DFT results

C54 titanium disilicide (Fddd), -0.75% uniaxial deformation along [010] | PBEsol | density of electronic states g(E) within roughly 0.2 eV on either side of the Fermi level: 0.362 states/eV per atom | direction-averaged Drude plasma frequency: 5.179 eV | mean ρ$_0$ × λ over crystal directions: 12.04 10⁻¹⁶ Ω m² | elastic strain energy: 0.787 meV atom⁻¹ | uniaxial stress σ (positive in tension): -2.546 GPa [measured: unstrained TiSi2 (Fddd): plasma energy = 4.2 eV (optical)]
W$_2$NbCN$_2$ (P3m1) | r²SCAN | density of electronic states g(E) within roughly 0.2 eV on either side of the Fermi level: 0.322 states/eV per atom | direction-averaged Drude plasma frequency: 4.300 eV | ħω_p,ab: 4.654 eV | bare c-axis plasma frequency ω$_p$,c: 3.486 eV | mean ρ$_0$ × λ over crystal directions: 12.84 10⁻¹⁶ Ω m² | ab-plane ρ × λ: 11.26 10⁻¹⁶ Ω m²
TaWN (P3m1) | r²SCAN | density of electronic states g(E) within roughly 0.2 eV on either side of the Fermi level: 0.566 states/eV per atom | mean magnitude of the group velocity on the Fermi surface: 6.417 10⁵ m/s | modulus of rigidity (Hill average): 52.96 GPa | isotropic Young's modulus in the Voigt–Reuss–Hill (VRH) scheme: 150.5 GPa | C11: 411.0 GPa | C12: 220.6 GPa
Zr$_2$VCN$_2$ (I4mm), constrained to the Ti$_2$VCN$_2$ lattice | PBE | density of electronic states g(E) within roughly 0.2 eV on either side of the Fermi level: 0.400 states/eV per atom
Al (Fm-3m), +1% uniaxial strain along [001] | PBE | density of electronic states g(E) within roughly 0.2 eV on either side of the Fermi level: 0.413 states/eV per atom | mean magnitude of the group velocity on the Fermi surface: 14.39 10⁵ m/s | direction-averaged Drude plasma frequency: 12.42 eV | ħω_p,ab: 12.37 eV | bare c-axis plasma frequency ω$_p$,c: 12.53 eV | mean ρ$_0$ × λ over crystal directions: 5.072 10⁻¹⁶ Ω m² [measured: unstrained Al (Fm-3m): plasma energy = 15.3 eV (Drude fit to optical data), plasma energy = 14.76 eV (Drude parameter), plasma energy = 12.5 eV (298 K, intraband Drude strength, optical), product of resistivity and mean free path = 7.6 10⁻¹⁶ Ω m² (single crystal, by Fuchs' model, residual resistivity against thickness)]
WSi (P-6m2) | r²SCAN | density of electronic states g(E) within roughly 0.2 eV on either side of the Fermi level: 0.301 states/eV per atom | mean magnitude of the group velocity on the Fermi surface: 5.167 10⁵ m/s | direction-averaged Drude plasma frequency: 3.900 eV | ħω_p,ab: 3.556 eV | bare c-axis plasma frequency ω$_p$,c: 4.510 eV | mean ρ$_0$ × λ over crystal directions: 18.00 10⁻¹⁶ Ω m²
LaTl (Pm-3m), on the lattice of CaTl | vdW-DF | density of electronic states g(E) within roughly 0.2 eV on either side of the Fermi level: 0.898 states/eV per atom | mean magnitude of the group velocity on the Fermi surface: 2.920 10⁵ m/s
4H-gold | r²SCAN | density of electronic states g(E) within roughly 0.2 eV on either side of the Fermi level: 0.269 states/eV per atom | mean magnitude of the group velocity on the Fermi surface: 14.18 10⁵ m/s
TaSiC$_2$ (P-4m2) | r²SCAN | density of electronic states g(E) within roughly 0.2 eV on either side of the Fermi level: 0.497 states/eV per atom | mean magnitude of the group velocity on the Fermi surface: 4.241 10⁵ m/s | direction-averaged Drude plasma frequency: 4.690 eV | ħω_p,ab: 5.085 eV | bare c-axis plasma frequency ω$_p$,c: 3.780 eV | mean ρ$_0$ × λ over crystal directions: 10.71 10⁻¹⁶ Ω m²
Nb (Im-3m), +1.5% biaxial strain in the (001) plane | PBEsol | density of electronic states g(E) within roughly 0.2 eV on either side of the Fermi level: 1.514 states/eV per atom | mean magnitude of the group velocity on the Fermi surface: 5.533 10⁵ m/s | direction-averaged Drude plasma frequency: 9.244 eV | ħω_p,ab: 9.140 eV | bare c-axis plasma frequency ω$_p$,c: 9.448 eV | mean ρ$_0$ × λ over crystal directions: 3.883 10⁻¹⁶ Ω m² [measured: unstrained Nb (Im-3m): plasma energy = 7.21 eV (from infrared Drude fit, optical), plasma energy = 7.91 eV (from infrared Drude fit, optical), product of resistivity and mean free path = 3.7 10⁻¹⁶ Ω m² (the empirical constant of Goodman and Kuhn)]
AgCd (Pm-3m), +1.2% uniaxial deformation along [111] | LDA | density of electronic states g(E) within roughly 0.2 eV on either side of the Fermi level: 0.251 states/eV per atom | mean magnitude of the group velocity on the Fermi surface: 15.56 10⁵ m/s | direction-averaged Drude plasma frequency: 9.497 eV | ħω_p,ab: 9.467 eV | bare c-axis plasma frequency ω$_p$,c: 9.558 eV | mean ρ$_0$ × λ over crystal directions: 8.653 10⁻¹⁶ Ω m²
ZrTi$_3$N$_4$ (Pm-3m) | PW91 | density of electronic states g(E) within roughly 0.2 eV on either side of the Fermi level: 0.442 states/eV per atom
tin(II) sulfide (P4$_2$/mmc) | PBE | density of electronic states g(E) within roughly 0.2 eV on either side of the Fermi level: 0.527 states/eV per atom | mean magnitude of the group velocity on the Fermi surface: 4.645 10⁵ m/s
Ta$_3$TiC$_4$ (P4/mmm) | PBEsol | density of electronic states g(E) within roughly 0.2 eV on either side of the Fermi level: 0.325 states/eV per atom
titanium trialuminide (Cmmm) | LDA | density of electronic states g(E) within roughly 0.2 eV on either side of the Fermi level: 0.521 states/eV per atom | mean magnitude of the group velocity on the Fermi surface: 4.591 10⁵ m/s
AgCuIn$_2$ (P3m1) | r2SCAN+SOC | density of electronic states g(E) within roughly 0.2 eV on either side of the Fermi level: 0.336 states/eV per atom
C15 LaRh$_2$ (Fd-3m) | PBEsol | density of electronic states g(E) within roughly 0.2 eV on either side of the Fermi level: 0.485 states/eV per atom | direction-averaged Drude plasma frequency: 3.607 eV | mean ρ$_0$ × λ over crystal directions: 17.64 10⁻¹⁶ Ω m²
molybdenum phosphide (I4$_1$md) | WC | density of electronic states g(E) within roughly 0.2 eV on either side of the Fermi level: 0.594 states/eV per atom | mean magnitude of the group velocity on the Fermi surface: 4.070 10⁵ m/s
rutile-type iridium dioxide, under an applied pressure of 1.5 GPa | RPBE | density of electronic states g(E) within roughly 0.2 eV on either side of the Fermi level: 0.511 states/eV per atom
NbZrTi$_2$N$_4$ (P4/mmm) | TPSS | density of electronic states g(E) within roughly 0.2 eV on either side of the Fermi level: 0.403 states/eV per atom
HfRuPtSi$_2$ (I-4m2) | PBEsol | density of electronic states g(E) within roughly 0.2 eV on either side of the Fermi level: 0.352 states/eV per atom | modulus of rigidity (Hill average): 93.01 GPa | isotropic Young's modulus in the Voigt–Reuss–Hill (VRH) scheme: 243.9 GPa | C11: 325.9 GPa | C12: 166.4 GPa | C13: 144.1 GPa
hexagonal close-packed rhenium | PBE | density of electronic states g(E) within roughly 0.2 eV on either side of the Fermi level: 0.810 states/eV per atom | mean magnitude of the group velocity on the Fermi surface: 4.960 10⁵ m/s
zirconium monocarbide (Fm-3m), constrained to the TaC lattice | PBE | density of electronic states g(E) within roughly 0.2 eV on either side of the Fermi level: 0.133 states/eV per atom
tantalum phosphide (P-6m2), constrained to the MoP lattice | PBEsol | density of electronic states g(E) within roughly 0.2 eV on either side of the Fermi level: 0.153 states/eV per atom | mean magnitude of the group velocity on the Fermi surface: 4.625 10⁵ m/s | direction-averaged Drude plasma frequency: 2.519 eV | ħω_p,ab: 2.278 eV | bare c-axis plasma frequency ω$_p$,c: 2.942 eV | mean ρ$_0$ × λ over crystal directions: 39.37 10⁻¹⁶ Ω m²
NiAl$_2$ (P-3m1) | rSCAN | density of electronic states g(E) within roughly 0.2 eV on either side of the Fermi level: 0.391 states/eV per atom
lanthanum trihydride (Fm-3m) | PBEsol | density of electronic states g(E) within roughly 0.2 eV on either side of the Fermi level: 0.086 states/eV per atom | modulus of rigidity (Hill average): 30.35 GPa | isotropic Young's modulus in the Voigt–Reuss–Hill (VRH) scheme: 81.43 GPa | C11: 92.46 GPa | C12: 82.33 GPa | C44: 78.53 GPa
lanthanum aluminum germanide (P4/nmm) | LAK | density of electronic states g(E) within roughly 0.2 eV on either side of the Fermi level: 0.534 states/eV per atom
rock-salt niobium monocarbide, (001) plane strained biaxially by +3%, remaining dimensions unchanged | r²SCAN | density of electronic states g(E) within roughly 0.2 eV on either side of the Fermi level: 0.381 states/eV per atom | mean magnitude of the group velocity on the Fermi surface: 7.990 10⁵ m/s | direction-averaged Drude plasma frequency: 7.325 eV | ħω_p,ab: 7.267 eV | bare c-axis plasma frequency ω$_p$,c: 7.441 eV | mean ρ$_0$ × λ over crystal directions: 7.408 10⁻¹⁶ Ω m²
face-centered cubic lanthanum | PBEsol | density of electronic states g(E) within roughly 0.2 eV on either side of the Fermi level: 1.766 states/eV per atom | mean magnitude of the group velocity on the Fermi surface: 4.535 10⁵ m/s | modulus of rigidity (Hill average): 17.41 GPa | isotropic Young's modulus in the Voigt–Reuss–Hill (VRH) scheme: 42.87 GPa | C11: 42.62 GPa | C12: 18.53 GPa [measured: C11 = 34.5 GPa (fcc, single crystal, 298 K, metastable fcc phase), C12 = 20.4 GPa (fcc, single crystal, 298 K, metastable fcc phase); La (P63/mmc): shear modulus = 14.7 GPa (low reliability); La (hcp, P63/mmc): Young's modulus = 38.4 GPa]
bcc tin (Im-3m) | PBEsol | density of electronic states g(E) within roughly 0.2 eV on either side of the Fermi level: 0.572 states/eV per atom | mean magnitude of the group velocity on the Fermi surface: 14.93 10⁵ m/s | ΔE vs. the cubic diamond phase: 3.55 meV atom⁻¹
Li$_2$PdAl (F-43m) | WC | density of electronic states g(E) within roughly 0.2 eV on either side of the Fermi level: 0.364 states/eV per atom | mean magnitude of the group velocity on the Fermi surface: 8.558 10⁵ m/s
hexagonal rhenium diboride (P6$_3$/mmc) | PBE | density of electronic states g(E) within roughly 0.2 eV on either side of the Fermi level: 0.215 states/eV per atom